[GGA-PBEsol] TiWPt2Al4 in Pmm2, (001) plane strained biaxially by -3%: atomic volume = 14.5 Å³/atom
[PET-OMat-S (machine-learned potential)] CrMn8 in I4/mmm: atomic volume = 11.0 Å³/atom
[GGA-PBEsol] LaWO4 in C2/c, (010) plane strained biaxially by -1%: atomic volume = 13.3 Å³/atom
[GGA-PBEsol] CrCoNi6 in I4/mmm: atomic volume = 10.5 Å³/atom
[r²SCAN] zinc thiogallate in Fd-3m: atomic volume = 18.6 Å³/atom
[PET-MAD-S 1.6 (machine-learned potential)] CdHg3Mg4S2Se6 in Cm, -1% axial strain in the [010] direction: atomic volume = 27.0 Å³/atom
[GGA-PBEsol] La3Pt3InGaSn in Pm, (100) plane strained biaxially by -1.5%: atomic volume = 22.1 Å³/atom
[HISS+SOC] TiTa in Pmmn: atomic volume = 17.7 Å³/atom
[r²SCAN] Nb3Pt4 in I4/mmm: atomic volume = 16.6 Å³/atom
[LDA] AlBNP in C2/m: atomic volume = 12.4 Å³/atom
[r²SCAN+rVV10] SnGeSeTe in R3m: atomic volume = 27.3 Å³/atom
[GGA-PBEsol] Pd4Al3Ga3 in P2/c: atomic volume = 15.9 Å³/atom
[r²SCAN] MgCr2TaO6 in R3 (remark: doubtful: the run may have ended in a false, metastable or unconverged electronic or spin state): atomic volume = 10.3 Å³/atom
[rVV10] C14H20CuF12N2O2 in P2/c, P = 1.5 GPa: atomic volume = 8.6 Å³/atom; vs measured: C14H20CuF12N2O2 (P2/c) at ambient pressure: volume 10.31 Å³/atom (295 K, diffraction)
[GGA-PBEsol] Mo2IrNiSi2 in F-43m: atomic volume = 15.2 Å³/atom
[MACE-MPA-0 (machine-learned potential)] Hf3RhNi2Al3 in P-62m: atomic volume = 16.2 Å³/atom
[r²SCAN] Fe3In in Pm-3n: atomic volume = 14.1 Å³/atom
[MACE-MPA-0 (machine-learned potential)] Co2NiIr2Al5 in P-1, P-1 atomic arrangement: atomic volume = 12.7 Å³/atom
[MACE-MPA-0 (machine-learned potential)] Ba3Nb2TiO9 in P-3m1: atomic volume = 14.0 Å³/atom
[r²SCAN] SrPdBi2O6 in R3: atomic volume = 15.0 Å³/atom
[GGA-PBEsol] HfZr2Ag in P4/mmm: atomic volume = 20.6 Å³/atom
[HSE06+D3] C8H4P2 in P2_1/c: atomic volume = 15.1 Å³/atom
[r²SCAN] InTa3Bi5 in P6/mmm: atomic volume = 29.3 Å³/atom
[PET-OMAD-S (machine-learned potential)] HfZr3P4 in P-3m1, 5% unlike-species pairs, P-3m1 ordering: atomic volume = 18.0 Å³/atom
[HSE06+D3] La2In2SeS5 in Cm: atomic volume = 28.1 Å³/atom
[r²SCAN] Pb7Se3Te4 in R-3m, -1.6% uniaxial strain along [0001]: atomic volume = 32.3 Å³/atom
[GGA-PBEsol] Mn3SO8 in P2 (remark: not the ground state): atomic volume = 8.9 Å³/atom
[GGA-PBEsol] KMg4PAs2 in P4/mmm: atomic volume = 24.2 Å³/atom
[r²SCAN] Cu2C3S3 in P-1: atomic volume = 14.8 Å³/atom
[rVV10] carbon dioxide in R-3m, P = 1.5 GPa: atomic volume = 12.5 Å³/atom; vs measured: CO2 (Pa-3) at ambient pressure: volume 14.82 Å³/atom (150 K, diffraction)
[GGA-PBEsol] Ta5W4Ni in P4/mmm: atomic volume = 16.1 Å³/atom
[r²SCAN+D3(BJ)] TiPt3S3Te4Se in Cm, (100) plane strained biaxially by +1.6%: atomic volume = 23.1 Å³/atom